Benchmark for CuC10N4H4S4Cl2 (P-1)

Volume. Calculations give 13.31 Å³/atom with r2SCAN+rVV10. In the lab it is 13.74 Å³/atom (298 K, diffraction).